Simulation summary

Task: estimate the r2SCAN, for the best-conducting or the mean polarisation result for ZrMoN (space group P4/nmm) (wavelength: 633, thickness: 10) (remark: above a zero of ε1 at 1.09 eV that is too damped to count).
Answer: energy of the lowest plasmon for the best-conducting or the mean polarisation 15.54 eV

Q: What does r2SCAN give for intermetallic Hf₂Pd₃Zn (space group P4mm)?
A: The density is 12.24 g/cm³, the energy above competing phases is -27 meV/atom, the cohesive energy is 5.15 eV/atom and the states at Fermi level is 0.38 per eV per atom.

Task: estimate the r2SCAN result for intermetallic Ta₃Ga₂ (space group P4₁32).
Answer: shear modulus 98 GPa and Young's modulus 249 GPa

Q: What does r2SCAN give for Sc2O (space group R-3m)?
A: The energy of formation is -2.05 eV/atom.

Task: estimate the r2SCAN+rVV10 result for SiO (space group P4/nmm).
Answer: density 3.43 g/cm³, energy above competing phases 1015 meV/atom, cohesive energy 5.11 eV/atom and states at Fermi level 0.17 per eV per atom
In experiments on SiO (phase not stated), the density is 2.24 g/cm³.

Task: estimate the RPBE result for the (101̄0) surface plane of Pd₃Te₈ (palladium telluride) (space group R3̄).
Answer: adsorption energy of H by RPBE 0.278 eV, adsorption energy of CO by RPBE -0.01 eV and adsorption energy of H less that of CO by RPBE 0.29 eV

Task: estimate the HSE06 result for CuGeLa₃S₇ (space group P6₃).
Answer: calculated least direct gap 2.93 eV and calculated band gap with spin-orbit coupling 2.69 eV
Measurements on CuGeLa3S7 (P63) find a band gap of 2.57 eV (hexagonal, approximate) and a band gap of 2.57 eV.

Task: estimate the r2SCAN+rVV10 result for MgSc₂Te₄ (magnesium scandium telluride) (space group R3̄m).
Answer: volume 29.0 Å³/atom

Q: What does r2SCAN+rVV10 give for the (13-3) surface of Hg2CdSe3 (space group Cc)?
A: The surface energy is 0.36 J/m2.

Q: What does r2SCAN+U give for Ca₈CdCo₇La₈Nb₈O₄₈ (space group P1)?
A: The largest atomic moment is 2.62 μB, the magnetisation is 0.03 T and the lead of parallel spins over the best other order is -4 meV per magnetic atom.

Q: What does r2SCAN give for Cu2AlSe3 (space group Cc)?
A: The density is 5.10 g/cm³, the energy above competing phases is -3 meV/atom, the cohesive energy is 3.73 eV/atom and the states at Fermi level is 0.52 per eV per atom.

Q: What does r2SCAN give for rhombohedral Sb (space group R-3m)?
A: The density is 6.40 g/cm³, the energy above competing phases is -1 meV/atom, the cohesive energy is 2.55 eV/atom and the states at Fermi level is 0.07 per eV per atom.
In the lab, it shows a density of 6691 kg/m³ (293 K) and a cohesive energy of 265 kJ/mol (0 K).

Q: What does r2SCAN+rVV10 give for the (210) surface of antiperovskite Ca3SnO (space group Pm-3m)?
A: The surface energy is 1.23 J/m2.

Q: What does r2SCAN+rVV10 give for a rock-salt lead monotelluride(311) slab?
A: The surface energy is 0.45 J/m2.

Q: What does a learned potential, on slabs that it relaxed and DFT didn't give for SrPt₅Si₁₂ (strontium platinum silicide) (space group C2/m)?
A: The mean surface energy of the equilibrium shape, from slabs that a learned potential relaxed and DFT didn't is 1.49 J/m², the share of the equilibrium shape on its main form of face, from slabs that a learned potential relaxed and DFT didn't is 15 %, the flatness of the equilibrium shape, from slabs that a learned potential relaxed and DFT didn't is 1.17, the elongation of the equilibrium shape, from slabs that a learned potential relaxed and DFT didn't is 1.03 and the sphericity of the equilibrium shape, from slabs that a learned potential relaxed and DFT didn't is 0.97.

Q: What does r2SCAN+rVV10 give for the (102) surface plane of KAg₂Te₂ (potassium silver telluride) (space group I4/mmm)?
A: The surface energy is 0.40 J/m2.

Q: What does r2SCAN give for the (10-10) surface of W6Mo (space group R-3)?
A: The surface energy is 3.64 J/m2.

Task: estimate the the study of adsorption in HSE06+D4 (starting from r2SCAN+rVV10's structures) result for a LaS₃Sb(001) slab (space group Pnma) (slab: large).
Answer: adsorption energy of H by HSE06+D4 0.68 eV

Q: What does r2SCAN+U give for the (110) surface plane of Sr₃V₅O₁₂ (strontium vanadium oxide) (space group Ia3̄d)?
A: The adsorption energy of CO on a metal or metalloid ion is -1.03 eV.

Q: What does r2SCAN give for the (101̄2) surface plane of Ti₅Sn₃O (titanium tin oxide) (space group P6₃/mcm)?
A: The surface energy is 1.38 J/m2.

Q: What does r2SCAN+rVV10 give for ordered CdSe₀.₂₅S₀.₇₅ (space group Pmn2₁)?
A: The binding energy of a hydrogen-like donor is 25.6 meV, the orbital radius of a hydrogen-like donor is 31.3 Å and the static permittivity that screens a point charge is 9.0.

Task: estimate the HSEsol result for La₁₆Mo₇O₄₈Te (space group Cm).
Answer: energy of formation -2.91 eV/atom

Task: estimate the r2SCAN result for AlCr2O6 (space group P321).
Answer: net moment 0.33 μB/atom

Task: estimate the r2SCAN result for FeCo4Ni4 (space group I4/mmm).
Answer: net moment 1.42 μB/atom

Task: estimate the r2SCAN0 result for YAlO3 (space group Pnma).
Answer: net moment 0.00 μB/atom

Task: estimate the r2SCAN+rVV10 result for CsTmCdSe₃ (cesium thulium cadmium selenide) (space group Cmcm).
Answer: shear modulus 19 GPa and Young's modulus 47 GPa

Q: What does the study of adsorption in HSE06 (starting from r2SCAN's structures) give for the (110) surface of Ta2MnOs (space group Fm-3m)?
A: The adsorption energy of H by HSE06 is -1.077 eV.

Q: What does HSE06 give for Nb₃Zn₃N (niobium zinc nitride) (space group Fd3̄m)?
A: The calculated band gap is 0.00 eV.

Task: estimate the the study of a defect (r2SCAN, against HSE06's band edges) result for In on Ge's site in CdZnGe2P4 (space group I-4).
Answer: defect's formation energy in mid-gap, under the growth that favours it 0.29 eV and defect's formation energy in mid-gap on its cheapest site, under the growth that favours it 0.29 eV

Task: estimate the r2SCAN+rVV10 result for the V_Cd⁰ defect in ordered Cd₀.₄Zn₀.₆S (space group R3m).
Answer: change of the net moment by a vacancy 0.00 μB

Q: What does r2SCAN give for NdOPZn (space group R3̄m)?
A: The density is 5.99 g/cm³ and the energy above competing phases is -94 meV/atom.

Task: estimate the a hydrogen-like model (on r2SCAN's band mass) result for the Li_Zn defect in BeZnSn₂As₄ (beryllium zinc tin arsenide) (space group I4̄) (remark: a hydrogen-like estimate).
Answer: defect's acceptor level, above the valence-band top 0.03 eV and defect's deepest level, from the nearer band edge 0.03 eV